First-principles data

## ordered AlTe0.75S0.25 [No. 8]
HSE06+D3(BJ) results
computed band gap: 1.43 eV

## Mo5Ta [No. 12]
EAM (force field) results
compression modulus: 255 GPa

## Nb2Hf2CN3 [No. 99]
BLYP results
DOS within ~0.2 eV of E_F: 0.350 states/eV per atom

## PbSiGe2 [Pmm2], on the lattice of SnSiGe2
DFT-r2SCAN results
DOS within ~0.2 eV of E_F: 0.033 states/eV per atom

## Ca5SrSe6 [No. 12]
PET-OMat-S (machine-learned potential) results
remark: without LO-TO splitting
highest-frequency Γ mode without LO–TO splitting: 235 cm-1

## Ti2MgSrO6 [No. 225]
LDA+U results
average ε_∞: 5.755
orientationally averaged refractive index in the long-wavelength limit: 2.399
refractive index difference n_e − n_o: 0.000

## InYO2 [P63/mmc]
v2-sregTM results
DOS within ~0.2 eV of E_F: 0.204 states/eV per atom

## ordered Cd0.25Hg0.5Zn0.25S [No. 38]
DFT-r2SCAN results
cell volume per atom: 24.1 Å³ per atom

## TiTaAlC [P63mc]
DFT-PBEsol results
enthalpy of formation: -0.72 eV atom⁻¹

## ordered K0.25Rb0.75IBr0.5Cl0.5 [No. 1]
DFT-PBEsol results
transverse acoustic velocity v_T in polycrystalline form: 1.063 km s⁻¹
Debye temperature derived from elastic moduli: 102.7 K

## AlRhPt2 [No. 123]
DFT-PBEsol results
lowest q = 0 optical phonon frequency ν_opt (minus sign if imaginary): 98.70 cm-1

## Sc3LaO6 [No. 148]
WC results
computed lowest direct bandgap: 4.029 eV

## γ-iron disilicide, +1% biaxial strain parallel to (111), zero out-of-plane strain
DFT-HSE06 results
lowest q = 0 optical phonon frequency ν_opt (minus sign if imaginary): 258.0 cm-1

## cubic perovskite HgCsF3, (111) in-plane biaxial strain of -3.6%
DFT (LDA) results
cell volume per atom: 17.8 Å³ per atom
experimental value: unstrained HgCsF3 (Pm-3m): volume 19.09 Å³/atom (diffraction)

## gallium phosphide [No. 107]
DFT-r2SCAN results
DOS within ~0.2 eV of E_F: 0.343 states/eV per atom
average Fermi velocity: 8.467 10⁵ m/s
Drude ħω_p (rms average over x, y and z): 6.512 eV
ω_p (basal plane): 7.614 eV
intraband plasma energy for polarisation parallel to the c axis: 3.357 eV
orientation-averaged ρλ product: 11.39 10⁻¹⁶ Ω m²

## CsAgAsCl6 [C2], +1% uniaxial strain along [001], other dimensions held
DFT-PBEsol results
remark: doubtful: the average over energy may be far from the value at the Fermi level itself, and can even change the other way
DOS within ~0.2 eV of E_F: 0.576 states/eV per atom

## Ga2CuAgTe3S [No. 8], (001) in-plane biaxial strain of -1.5%
DFT-r2SCAN results
ΔE vs. the undeformed cell: 2.492 meV/atom
average in-plane stress (tensile positive): -1.020 GPa

## ordered CdS0.625Te0.375 [No. 156]
DFT-PBEsol results
cell volume per atom: 28.0 Å³ per atom

## 4H-tin disulfide [No. 186], +5.4% shear deformation between [0001] and [1-100]
r²SCAN+D3(BJ) results
ΔE vs. the undeformed cell: 1.817 meV/atom
shearing stress (τ): 0.414 GPa

## CuHg2GaTeS3 [P1]
DFT-PBEsol results
remark: without LO-TO splitting
highest-frequency Γ mode without LO–TO splitting: 326 cm-1

## SnCrO2 [No. 194]
LDA (VWN) results
remark: doubtful: the average over energy may be far from the value at the Fermi level itself, and can even change the other way
DOS within ~0.2 eV of E_F: 0.149 states/eV per atom
DOS spin polarization near E_F: 30.86 %

## InCoIrSc [No. 216]
optB86b-vdW results
cell volume per atom: 15.7 Å³ per atom

## RuY2LiO6 [No. 14]
HISS results
remark: not the ground state
net spin moment: 0.30 μB per atom

## In3AgAs2S2 [No. 115], at a pressure of 4.5 GPa
optPBE-vdW results
lowest q = 0 optical phonon frequency ν_opt (minus sign if imaginary): 11.52 cm-1

## AlIn3NSb3 [No. 38]
DFT (LDA) results
cell volume per atom: 27.0 Å³ per atom

## Fe2As2O7 [No. 12]
DFT-r2SCAN results
remark: doubtful: it relaxed to a cell whose proportions differ from the given one's by over 8%
cell volume per atom: 12.1 Å³ per atom

## HfGeN2O [No. 107]
RPA@r²SCAN results
enthalpy of formation: -1.18 eV atom⁻¹

## Cd6Te5Se [No. 8], (010) in-plane biaxial strain of +0.75%
bond-order (force field) results
remark: without LO-TO splitting
highest-frequency Γ mode without LO–TO splitting: 201 cm-1

## SnCu3 [No. 194], (11-20) in-plane biaxial strain of +1.5%
DFT-r2SCAN results
lowest q = 0 optical phonon frequency ν_opt (minus sign if imaginary): 86.67 cm-1

## ordered CaS0.25Se0.75 [No. 65], (001) in-plane biaxial strain of -2.4%
DFT-r2SCAN results
cell volume per atom: 24.5 Å³ per atom

## Zr2Hf [No. 191], (0001) in-plane biaxial strain of -1.5%
rev-vdW-DF2 results
lowest q = 0 optical phonon frequency ν_opt (minus sign if imaginary): 81.09 cm-1

## stannite-type CZTS, uniaxial [100] strain of +0.75%
PET-OMat-S (machine-learned potential) results
remark: without LO-TO splitting
highest-frequency Γ mode without LO–TO splitting: 326 cm-1
experimental value: unstrained Cu2ZnSnS4 (I-4): highest zone-centre phonon 352 cm⁻¹ (single crystal, polarised Raman scattering)